DFT results

Formula	Space group	Theory	Remark	Enthalpy of formation [eV per atom]	measured
Ga2 Ni3 Zn3	No. 47	LDA	doubtful: it includes the strain energy of another functional's geometry	-0.27	-
Br6 Mg1 Sb1 Tl1	No. 163	PET-OMat-S (machine-learned potential)	-	-1.12	-
Co2 Sc3 Zn1	No. 123	HSE	-	-0.49	-
Ta2NbIr3Al3	Amm2	PET-MAD-S 1.6 (machine-learned potential)	-	-0.74	-
Co1 Cu15	No. 187	LDA	doubtful: it includes the strain energy of another functional's geometry	0.07	-
Al10 Nb1 W1	No. 149	AM05	doubtful: it includes the strain energy of another functional's geometry	-0.19	-
Al3 Cr2 Mn4	No. 164	SCAN	doubtful: it includes the strain energy of another functional's geometry	-0.04	-
Cd1 Cu2 Ge1 Se2 Te2	No. 42	r²SCAN	-	-0.31	-
Co1 Rh3 Ta12	No. 202	PET-OMat-S (machine-learned potential)	-	-0.26	-
Br6 Cs1 V1	No. 216	HSE	doubtful: it includes the strain energy of another functional's geometry	-1.08	-
Mn3 Pd4	No. 12	r²SCAN	not the ground state	-0.36	-
Au3 Ga2	No. 164	RPA@r2SCAN	-	-0.09	-
Al2 Ni5 Pt1	No. 139	GGA-PBEsol	-	-0.50	-
P3 Sc7	No. 186	PET-OMat-S (machine-learned potential)	-	-0.97	-
Se5 Te3 V1 W3	No. 156	r2SCAN+rVV10	-	-0.29	-
Al1 Cu1 Ti1	No. 74	GGA-PBEsol	-	-0.33	-
Pd1 Te1	No. 216	r2SCAN-L	-	-0.12	Pd1 Te1 (P63/mmc): formation enthalpy = -9 kcal/mol (298 K)
Fe1 Ni5 Pd2	No. 139	PET-OMat-S (machine-learned potential)	-	-0.03	-
In1 Pt2 Si1 Zn4	No. 187	PET-OMAD-S (machine-learned potential)	-	-0.27	-
La1 O4 Sr1 V1	No. 65	HSE	doubtful: it includes the strain energy of another functional's geometry	-3.12	-
As2 Ca2 Sr1	No. 164	LDA	-	-1.23	-
Ga1 Li3 Te4	No. 121	HSE	-	-0.57	-
CaLaGeSn	Amm2	GGA-PBEsol	-	-0.75	-
Ca1 O3 Zr1	No. 127	HSE	-	-3.40	Ca1 O3 Zr1 (Pnma): formation enthalpy = -1776 kJ/mol (powder, 298.15 K, hydrofluoric acid solution calorimetry)